First-principles data

Crystal, Symmetry, Method, Modulus of elasticity in shear [GPa], Young's modulus E [GPa], Negative ratio of transverse to axial strain, Density [g/cm^3], Bulk modulus B [GPa], Universal elastic anisotropy (A_U), expt.
Eu4Sb2O, I4/mmm, r²SCAN+rVV10, 32.3, 80.1, 0.24, 7.35, 51.2, 0.28, -
GaZnHf4N2, "P-6m2, #187", r²SCAN, 105, 259, 0.23, 11.8, 163, 0.10, -
C10H10N6, "P-1, #2", r²SCAN+rVV10, 5.0, 13.1, 0.31, 1.45, 10.2, 3.0, -
ZnAl2, P-3m1, r²SCAN, 30.0, 81.0, 0.35, 4.26, 90.8, 0.00, -
SnCuSbO6, "P4_2nm, #102", r²SCAN, 98.8, 254, 0.29, 6.61, 196, 1.5, -
V5B6, Cmmm, r²SCAN, 249, 581, 0.17, 5.59, 290, 0.10, -
Ir2RuV, "Ama2, #40", r²SCAN, 186, 470, 0.26, 16.3, 333, 0.06, -
RhLa3Si2, "Pnma, #62", r²SCAN, 25.5, 67.0, 0.31, 6.09, 58.4, 0.99, -
akermanite MgCa2Si2O7, -, r²SCAN, 40.5, 107, 0.32, 2.97, 96.7, 0.66, "density 2.922 g/cm³ (akermanite, calculated from X-ray cell), bulk modulus 93.5 GPa (powder, synchrotron X-ray diffraction)"
VRh4Zn2In, P4/mmm, r²SCAN, 71.8, 193, 0.34, 10.4, 204, 1.5, -
Au2CuMn, "Pmmn, #59", r²SCAN, 33.4, 92.5, 0.39, 13.8, 135, 0.86, -
Rh2Y5Te, "I4/mcm, #140", r²SCAN, 19.3, 52.6, 0.36, 6.36, 63.0, 2.2, -